1. tetradymite-type Sb2SeTe2: r2SCAN+rVV10 lattice constant a 4.199 Å, unit-cell parameter c 30.499 Å [measured: a = 4.178, c = 29.896 Å (rhombohedral tetradymite, 300 K, hexagonal setting, powder XRD)]
2. LuNiSi3 [Cmmm, no. 65]: BLYP lattice constant a 3.971 Å, unit-cell parameter b 21.032 Å, unit-cell parameter c 3.989 Å
3. IrSe2 [Pnma, no. 62]: vdW-DF3-opt2 lattice constant a 21.101 Å, unit-cell parameter b 3.779 Å, unit-cell parameter c 5.980 Å [measured: a = 20.94, b = 3.74, c = 5.93 Å (diffraction, on the paper's own axes)]
4. B2U [P6/mmm, no. 191]: LAK lattice constant a 3.111 Å, unit-cell parameter c 4.088 Å [measured: a = 3.136, c = 3.988 Å (AlB2 type)]
5. Heusler Ni2VSn [Fm-3m]: RPBE lattice constant a 6.117 Å [measured: a = 6.04 Å (L2_1)]
6. Fe2P-type GePt2 [P-62m, no. 189]: revTPSS lattice constant a 6.756 Å, unit-cell parameter c 3.437 Å [measured: a = 6.683, c = 3.527 Å (Fe2P type)]
7. AgBiP2Se6 [R-3, no. 148]: HSE06 lattice constant a 6.715 Å, unit-cell parameter c 44.614 Å [measured: a = 6.644, c = 39.636 Å (powder X-ray diffraction)]
8. B3Cd4LuO10 [Cm, no. 8]: rVV10 lattice constant a 8.013 Å, unit-cell parameter b 15.913 Å, unit-cell parameter c 3.487 Å, β angle 99.70 degrees
9. Cs2KMnF6 [Fm-3m]: vdW-DF3-opt2 lattice constant a 9.004 Å [measured: a = 9.067 Å (single crystal, single-crystal X-ray diffraction)]
10. B2 PtSc [Pm-3m, no. 221]: PBEsol lattice constant a 3.259 Å [measured: a = 3.268 Å (diffraction)]
11. O13V6 [C2/m, no. 12]: revPBE+D3 lattice constant a 11.879 Å, unit-cell parameter b 3.670 Å, unit-cell parameter c 10.178 Å, β angle 100.74 degrees [measured: a = 11.922, b = 3.68, c = 10.138 Å (on the paper's own axes)]
12. half-Heusler CoHfSb: B3LYP lattice constant a 6.085 Å [measured: a = 6.038 Å]
13. zincblende GaN [F-43m, no. 216]: vdW-DF2 lattice constant a 4.638 Å [measured: a = 4.52 Å (3C, 298 K)]
14. Bi4Ge3O12 [I-43d]: r²SCAN lattice constant a 10.543 Å [measured: a = 10.524 Å (diffraction)]
15. alpha-BiNbO4: revPBE+D3 lattice constant a 5.735 Å, unit-cell parameter b 11.644 Å, unit-cell parameter c 5.019 Å [measured: a = 5.683, b = 11.717, c = 4.985 Å (diffraction, on the paper's own axes)]
16. GdNi [Cmcm, no. 63]: LAK lattice constant a 3.855 Å, unit-cell parameter b 10.587 Å, unit-cell parameter c 4.272 Å [measured: a = 3.778, b = 10.365, c = 4.221 Å (diffraction, on the paper's own axes)]
17. BNaO8Si3 [P-1, no. 2]: AM05 lattice constant a 6.864 Å, unit-cell parameter b 7.268 Å, unit-cell parameter c 7.509 Å, interaxial angle alpha 114.75 degrees, β angle 100.94 degrees, γ 106.90 degrees [measured: a = 7.839, b = 12.373, c = 6.807 Å (triclinic feldspar, B ordered in T1o, single crystal, 300 K, C-1 setting, single-crystal X-ray diffraction, on the paper's own axes)]
18. fluorite-type CoSi2: rVV10 lattice constant a 5.391 Å [measured: a = 5.36 Å (fluorite, 298 K)]
19. Heusler GaMnRu2 [Fm-3m, no. 225]: r2SCAN+rVV10 lattice constant a 5.940 Å [measured: a = 5.992 Å (L21, 298 K)]
20. ClMoNa3O4 [P4/nmm, no. 129]: RPBE lattice constant a 7.761 Å, unit-cell parameter c 5.526 Å [measured: a = 7.494, c = 5.341 Å (296 K, diffraction)]
21. chalcopyrite ZnSiP2 [I-42d]: AM05 lattice constant a 5.359 Å, unit-cell parameter c 10.453 Å [measured: a = 5.4, c = 10.44 Å]
22. GeIn2Li2S6 [Cc, no. 9]: vdW-DF3-opt2 lattice constant a 12.207 Å, unit-cell parameter b 7.064 Å, unit-cell parameter c 12.180 Å, β angle 110.46 degrees [measured: a = 12.165, b = 7.084, c = 12.131 Å (single crystal, 296 K, single-crystal diffraction, on the paper's own axes)]
23. spinel CdS4Sc2: r2SCAN0 lattice constant a 10.751 Å [measured: a = 10.733 Å (spinel)]
24. zincblende AsIn [F-43m, no. 216]: r2SCAN+D3 lattice constant a 6.080 Å [measured: a = 6.058 Å (zincblende, ambient conditions)]
25. LiSrAl3N4 [P-1]: vdW-DF-cx lattice constant a 5.846 Å, unit-cell parameter b 7.483 Å, unit-cell parameter c 9.936 Å, interaxial angle alpha 83.57 degrees, β angle 76.81 degrees, γ 79.56 degrees
26. L10 HgPt: PBE lattice constant a 3.031 Å, unit-cell parameter c 3.934 Å [measured: a = 2.971, c = 3.825 Å (diffraction)]
27. Fe3Si [Fm-3m, no. 225]: LDA lattice constant a 5.461 Å [measured: a = 5.655 Å (BiF3 type (D03))]
28. B6P [R-3m, no. 166]: revPBE lattice constant a 6.019 Å, unit-cell parameter c 11.913 Å [measured: a = 5.984, c = 11.85 Å (rhombohedral)]
29. Ni3Sn4 [C2/m, no. 12]: optB88-vdW lattice constant a 12.337 Å, unit-cell parameter b 4.082 Å, unit-cell parameter c 5.278 Å, β angle 104.62 degrees [measured: a = 12.214, b = 4.06, c = 5.219 Å (diffraction, on the paper's own axes)]
30. Cu2La [P6/mmm, no. 191]: LDA lattice constant a 4.212 Å, unit-cell parameter c 3.732 Å [measured: a = 4.346, c = 3.82 Å (300 K, powder X-ray diffraction)]
31. elpasolite Cl6Cs2FeNa: r²SCAN lattice constant a 10.376 Å [measured: a = 10.278 Å (30 K, neutron powder diffraction)]
32. MgAl2O4 spinel [Fd-3m]: BEEF-vdW lattice constant a 8.182 Å [measured: a = 8.08 Å (spinel, 299 K, X-ray diffraction)]